Calculated properties

According to GGA-PBEsol, Sc3GaO6 (R3) (on the lattice of In3GaO6) has a calculated band gap of 3.98 eV.

According to vdW-DF, Zr2NbCN2 (P-3m1) has a calculated band gap of 0.00 eV.

At the MS2 level, TaMo2 (P-3m1) shows a calculated band gap of 0.00 eV.

At the LDA level, SnGe9Si2 (P3m1) (-2.4% biaxial strain in the (0001) plane) shows a calculated band gap of 0.00 eV.

At the PBE0@PBE level, spinel magnesium gallate (+3% biaxial strain in the (001) plane) shows a calculated band gap of 5.73 eV.

At the r2SCAN+D3(BJ) level, GaAlNAs (Pmm2) shows a calculated band gap of 0.00 eV.

At the GGA-PBEsol level, rhombohedral potassium niobate (+2% biaxial strain in the (0001) plane) shows a calculated band gap of 2.01 eV.

At the HSE level, SnC2O6 (C222) shows a calculated band gap of 4.23 eV.

At the PBE+D3(BJ) level, MgZnO2 (Pm) shows a calculated band gap of 1.74 eV. Experimentally, Mg0.5Zn0.5O (alloy) has a band gap of 4.5 eV (film, metastable solid solution).

At the WC level, FePtPd2 (Fm-3m) (at 2 GPa) shows a calculated band gap of 0.00 eV.

According to GGA-PBE, PbCd2S3 (Cc) (-2.4% uniaxial strain along [010]) has a calculated band gap of 1.88 eV.

At the GW (G0W0@PBE) level, 3R-MoSSe (R3m) (-3% biaxial strain in the (0001) plane, other dimensions held) shows a calculated band gap of 1.00 eV. Experiment gives MoSSe (Janus 1H monolayer, P3m1) an optical gap of 1.75 eV (monolayer, 77 K, photoluminescence).

At the HSE level, zinc telluride (R3m) shows a calculated band gap of 2.26 eV. In experiments on ZnTe (F-43m), the band gap is 2.3 eV (300 K).

At the GGA-PBEsol level, WMoO6 (P4cc) shows a calculated band gap of 0.75 eV.

At the GGA-PBE level, Cu2NiSn (Pmmn) (+3% biaxial strain in the (001) plane) shows a calculated band gap of 0.00 eV.

At the AM05 level, Ta3AlC2 (P63/mmc) shows a calculated band gap of 0.00 eV.

According to PBE+rVV10L, Hf2Zr2S7Se (Cm) has a calculated band gap of 0.42 eV.

At the HSE06@PBE level, barium triselenide (P-42_1m) shows a calculated band gap of 1.83 eV. As measured, BaSe3 (P-421m) has a band gap of 1.6 eV (powder, optical absorption edge).

At the HSE03 level, Ba2TiSnO6 (P4/mmm) (at 16 GPa) shows a calculated band gap of 4.39 eV.

At the SCAN level, BaPbTi2O6 (Pmm2) shows a calculated band gap of 2.46 eV.

According to HSE, an atomically thin sheet of HfPtSeSTe2 (remark: doubtful: the step to a band edge, which was taken from another method's bands, may not hold here) has a calculated band gap of 0.00 eV.

According to PW91, lithium thiogallate (R3m) has a calculated band gap of 1.25 eV. In experiments on LiGaS2 (Pna21), the band gap is 4.15 eV.

At the PBE+D3 level, InBAsSb (Pmm2) (+0.5% biaxial strain in the (001) plane) shows a calculated band gap of 0.00 eV.

At the revPBE level, LaScHf2O7 (Immm) (C2 order with 67% unlike pairs) (remark: doubtful: the cells may differ in a second way, such as a distortion that only some of them made, so their differences needn't come from the stated change) shows a calculated band gap of 3.56 eV.